First-principles data

Within PBE+D3(BJ), sodium magnesium arsenide (NaMgAs) (#129) ((001) in-plane biaxial strain of -1.2%) is found to have a V/N of 21.9 Å^3/atom. As measured, unstrained NaMgAs (P4/nmm) has a volume of 23.26 Å³/atom (diffraction).
Within r2SCAN meta-GGA, ruthenium nickel silicide (RuNi$_{3}$Si$_{4}$) (#6) is found to have a V/N of 12.3 Å^3/atom.
Within Stillinger-Weber (force field), ordered CdS$_{0.4}$Se$_{0.2}$Te$_{0.4}$ (#119) (uniaxially strained by +1.2% along [001]) is found to have a V/N of 29.0 Å^3/atom.
Within PBE+U, potassium sodium manganese oxide (K$_{2}$Na$_{4}$MnO$_{5}$) (#63) is found to have a V/N of 14.9 Å^3/atom.
the Pt-Cu-In compound PtCuIn (#216) was studied in DFT (PBEsol), where its V/N equals 17.3 Å^3/atom.
Within PBE+D3(BJ), PtHfSe$_{2}$Te$_{2}$ (#10) (at 2 GPa) is found to have a V/N of 23.7 Å^3/atom.
Within PET-OMAD-S (machine-learned potential), PtCu6 (R-3m) (at 10 GPa) is found to have a V/N of 11.5 Å^3/atom.
tantalum sulfide (Ta$_{2}$S$_{5}$) (#65) was studied in r2SCAN meta-GGA, where its V/N equals 24.6 Å^3/atom.
Within GFN1-xTB (tight binding), Ga3AlN4 (P-43m) (-1% uniaxial strain along [111]) is found to have a V/N of 12.7 Å^3/atom.
Within DFT (PBEsol), the Au-Cu-Sn compound Au$_{5}$CuSn$_{6}$ (#164) is found to have a V/N of 21.8 Å^3/atom.
Within DFT (PBE), ordered Zr$_{0.25}$Ti$_{0.75}$O$_{2}$ (#115) ((110) in-plane biaxial strain of -3.6%) is found to have a V/N of 12.0 Å^3/atom.
Within PBE+U, barium manganese tin oxide (BaMn$_{3}$Sn$_{4}$O$_{12}$) (#204) is found to have a V/N of 12.7 Å^3/atom.
Within DFT (PBEsol), SiCO$_{4}$ (#5) (at 5 GPa) is found to have a V/N of 11.5 Å^3/atom.
Within PET-OMat-S (machine-learned potential), SnZnSeTe (#160) is found to have a V/N of 31.9 Å^3/atom.
ZrBr (R-3m) (+2.4% biaxial strain in the (0001) plane) was studied in vdW-DF-cx, where its V/N equals 25.2 Å^3/atom. Experimentally, unstrained ZrBr (R-3m) has a volume of 24.86 Å³/atom (diffraction).
Within DFT (PBEsol), CuNi2O4 (Fd-3m) is found to have a V/N of 9.4 Å^3/atom.